Computed values

Task: estimate the r2SCAN meta-GGA result for 2H-AuAlO2 [P63/mmc, #194] (temperature: 300, grain: 20).
Answer: r2SCAN-BTE phonon thermal conductivity at 300 K, maximised over all directions 39.68 W/mK, average lattice thermal conductivity κ_L at 300 K without isotope scattering (Boltzmann transport equation, r2SCAN) 38.23 W/mK, τ_4ph⁻¹/τ_tot⁻¹ for heat-carrying modes (r2SCAN-BTE, T = 300 K) 11.6 %, Λ_50 at 300 K (phonon BTE, r2SCAN) 46.1 nm, lattice thermal conductivity along the a axis at 300 K from the Boltzmann transport equation with r2SCAN 39.68 W/mK and lattice thermal conductivity along the b axis at 300 K (BTE, r2SCAN) 39.68 W/mK

Q: What does Boltzmann equation in PET-MAD, on a structure that the potential relaxed and DFT didn't give for K2Mg4GeAs2 [I4/mmm] (temperature: 300)?
A: The average lattice thermal conductivity at 300 K from the Boltzmann transport equation with a machine-learned potential is 4.42 W/mK, the phonon thermal conductivity in the direction of highest conductivity at 300 K from Boltzmann transport calculations with an ML potential is 5.80 W/mK, the MLIP-BTE phonon thermal conductivity at 300 K, minimised over all directions is 1.64 W/mK, the max-to-min anisotropy ratio of the phonon thermal conductivity at 300 K from BTE calculations with a machine-learned force field is 3.54, the Tr(κ_L)/3 of the isotope-pure crystal at 300 K from the phonon Boltzmann equation with an ML interatomic potential is 4.52 W/mK and the mode-averaged relative phonon linewidth ⟨Γ/ω⟩ (MLFF + BTE, 300 K) is 1.43 %.

Task: estimate the r2SCAN meta-GGA result for ScHfPd6 [Fm-3m, #225].
Answer: mean atomic volume 15.7 Å³/atom

Q: What does r2SCAN meta-GGA give for ZnAl2SnN4(110) [I-4, #82] (remark: may be polar)?
A: The surface formation energy is 2.28 J/m2.

Task: estimate the r2SCAN meta-GGA result for Ti7NbN8 [P63/mmc, #194].
Answer: computed band gap E_g 0.00 eV

Task: estimate the Boltzmann equation in r2SCAN result for calcite-type GaBO3 [R-3c] (temperature: 300).
Answer: mean phonon thermal conductivity at 300 K calculated with the r2SCAN functional 17.1 W/mK, 300 K lattice thermal conductivity (LTC) in the lowest-κ direction from r2SCAN Boltzmann transport calculations 16.91 W/mK, ratio of κ_L in the most conductive direction to that in the least conductive at 300 K (Boltzmann transport, r²SCAN) 1.03, mean phonon Γ/ω at 300 K (r2SCAN BTE) 1.09 % and Wigner coherence term as a fraction of the total lattice thermal conductivity at 300 K (r2SCAN, Boltzmann transport) 2.10 %

Task: estimate the AMSET, without screening, in r2SCAN with spin-orbit coupling result for Pb7Bi4Te13 [P-1, #2] (temperature: 600, carriers: electrons, doping: 19).
Answer: Seebeck coefficient calculated with AMSET at 600 K and an electron concentration of 10¹⁹ cm⁻³ -257 μV/K

Task: estimate the r2SCAN meta-GGA result for Pd2Ga3Ge [P-4m2].
Answer: net magnetic moment μ 0.00 μB per atom

Q: What does r2SCAN meta-GGA give for Pt2ZrO4 [I41/a, #88]?
A: The bulk modulus K is 233 GPa.

Task: estimate the G₀W₀@r2SCAN, with spin-orbit coupling where it matters, averaged at 300 K, over all directions result for Li4YZnP3 [R3m, #160] (start: r²SCAN, carriers: electrons).
Answer: mean G₀W₀ electron effective mass 0.50 m_e

Task: estimate the r2SCAN meta-GGA result for Ca2Y6SbSe7 [R-3m, #166].
Answer: bulk modulus K 71 GPa

Q: What does r2SCAN meta-GGA give for Ga2GeB2O8 [P21/c, #14]?
A: The enthalpy of formation is -2.17 eV atom⁻¹.

Q: What does r2SCAN+U give for ludwigite-type Cu2FeO2(BO3)?
A: The enthalpy of formation is -1.57 eV atom⁻¹.

In experiments on GeAsSe (Pnna), the volume is 24.94 Å³/atom (diffraction).
Task: estimate the r2SCAN+D4 result for GeAsSe [Pnna, #52].
Answer: mean atomic volume 25.9 Å³/atom

When Dy2Si2O7 (P-1) is measured, the density is 6.06 g/cm³ (type B (triclinic), powder, 293 K, pycnometer).
Q: What does r2SCAN meta-GGA give for α-dysprosium disilicate?
A: The calculated density is 6.26 g/cm^3 and the energy relative to competing phases is -17 meV atom⁻¹.

Q: What does r2SCAN meta-GGA give for Ag5Mn4Ga5CrTe15 [Cm, #8] (temperature: 300) (remark: without scattering by spins)?
A: The r2SCAN-BTE phonon thermal conductivity at 300 K, maximised over all directions is 1.33 W/mK, the average lattice thermal conductivity κ_L at 300 K without isotope scattering (Boltzmann transport equation, r2SCAN) is 1.19 W/mK, the lattice thermal conductivity along the a axis at 300 K from the Boltzmann transport equation with r2SCAN is 1.32 W/mK, the lattice thermal conductivity along the b axis at 300 K (BTE, r2SCAN) is 0.93 W/mK and the lattice thermal conductivity along the c axis at 300 K (BTE, r2SCAN) is 1.31 W/mK.